First-principles data

Calculations on an atomically thin sheet of ordered In$_{0.5}$Ga$_{0.5}$Te with DFT (r2SCAN) (remark: doubtful) yield an electron affinity χ of 4.0 eV.

With DFT (PBE), we obtain for Tl replacing Ba (Tl$_\text{Ba}$) in cubic SnBaO$_3$ (1 in 8) (remark: doubtful: it includes the strain energy of another functional's geometry) a substitution energy E$_{sub}$ of 6.2 eV.

With DFT (PBE), we obtain for the (11$\bar{2}$0) face of rosiaite-type SrSb$_2$O$_6$ (8.0 Å film) a theoretical smallest valence-to-conduction band gap at the same k-point of 1.891 eV.

Calculations on ZrNbO$_4$ [P4/mmm, tetragonal] with DFT (PBEsol) (remark: doubtful) yield a DOS within ~0.4 eV of E$_F$ of 0.544 states/eV per atom.

With MACE-MPA-0 (machine-learned potential), we obtain for the (1 0 0) face of NiPtGe$_2$ [Pmn2$_1$, orthorhombic] (3.6 Å film) a specific surface energy of 0.9 J/m².

Calculations on ordered Mg$_{0.5}$Hg$_{0.5}$I$_2$ [P2$_1$/m, monoclinic] with PBE+D3(BJ) yield an electron band mass of 0.31 m_0.

Calculations on the (1 1 0) face of δ-TiN (17.8 Å film) with DFT (r2SCAN) yield a DOS within ~0.2 eV of E$_F$ of 0.414 states/eV per atom.

With PBE+D3(BJ), we obtain for the (11-20) surface of CdZnO2 [R3m] (10.1 Å film) an IP of 5.5 eV.

Calculations on W$_6$Ta [Fmmm, orthorhombic] with SCAN (remark: doubtful: the average over energy may be far from the value at the Fermi level itself, and can even change the other way) yield a DOS within ~0.4 eV of E$_F$ of 0.418 states/eV per atom.

Calculations on the (0001) face of Ag$_2$Au [P$\bar{3}$m1, trigonal] (21.7 Å film) with DFT (r2SCAN) yield a DOS within ~0.2 eV of E$_F$ of 0.283 states/eV per atom.

With PW91, we obtain for As replacing Se (As$_\text{Se}$) in a sheet of SnSeTe (25% As) a DOS within ~0.4 eV of E$_F$ of 0.383 states/eV per atom.

Calculations on Al replacing Si (Al$_\text{Si}$) (site 1 of 4) in LaCa$_3$Si$_8$ [P$\bar{4}$m2, tetragonal] (12.5% Al) with DFT (LDA) yield a DOS within ~0.4 eV of E$_F$ of 0.304 states/eV per atom.

As measured, P3N5 (amorphous) has an optical gap of 5.1 eV (film, approximate value). With hybrid DFT (HSE06), we obtain for gamma-P$_3$N$_5$ [Imm2, orthorhombic] a theoretical band gap of 4.2 eV.

With optB88-vdW, we obtain for a sheet of PtPBr [P3m1] (3 layers) a theoretical smallest valence-to-conduction band gap at the same k-point of 1.443 eV.

Calculations on Ge substituting for Si (site 4 of 4) in W3MoSi8 [P2/m] (1 in 16) with DFT (PBEsol) (remark: doubtful: it includes the strain energy of another functional's geometry) yield a substitution energy E$_{sub}$ of 0.8 eV.

With DFT (LDA), we obtain for Zr substituting for Hf in a sheet of HfNCl (1 in 8) an electron affinity χ of 4.8 eV.

Calculations on a neutral H interstitial defect (H$_\text{i}$) in M'-type TaYO$_4$ (24-atom cell, from the pure elements) with DFT (r2SCAN) (remark: doubtful: it includes the strain energy of another functional's geometry) yield a ΔE$_f$ of 2.3 eV.

With DFT (PBEsol), we obtain for the (1 0 0) face of Cr$_3$B$_4$ [Immm, orthorhombic] (4.3 Å film) (remark: doubtful) a specific surface energy of 4.1 J/m².

Calculations on a neutral vacant Li site (Va$_\text{Li}$) (site 1 of 3) in Li$_5$SbO$_5$ [C2/m, monoclinic] (44-atom cell) with DFT (r2SCAN) (remark: doubtful) yield a total magnetization of the cell of 0.946 μB.

With DFT (LDA), we obtain for the (11$\bar{2}$0) face of 2H-Ge (10.0 Å film, hydrogen-capped) an electron affinity χ of 3.4 eV.

Calculations on a (0001)-oriented film of Co (about 10 Å thick, with Ir for the outermost Co) with DFT (PBE) yield a ⟨d$_{NN}$⟩ of 2.486 Å, a thickness between the outermost atoms of 8.408 Å and a distance from a substituted site to the nearest host atom in the film of 2.608 Å.

With DFT (PBE), we obtain for the (0 0 1) face of scheelite ZrGeO$_4$ (5.3 Å film) an IP of 7.4 eV.

Calculations on the (0 0 1) face of NiSi [Pmmn, orthorhombic] (9.4 Å film) with DFT (PBE) yield a DOS within ~0.2 eV of E$_F$ of 0.303 states/eV per atom.

Experimentally, undoped CoSbS (Pbca) has a band gap of 0.62 eV (single crystal, 10 K, absorption edge in optical conductivity). Calculations on Cl replacing S (Cl$_\text{S}$) in CoSbS [P2$_1$3, cubic] (1 in 8) with DFT (r2SCAN) yield a theoretical max. energy gap near E$_F$ of 0.686 eV and a theoretical energy gap between occupied and unoccupied states of 0.000 eV.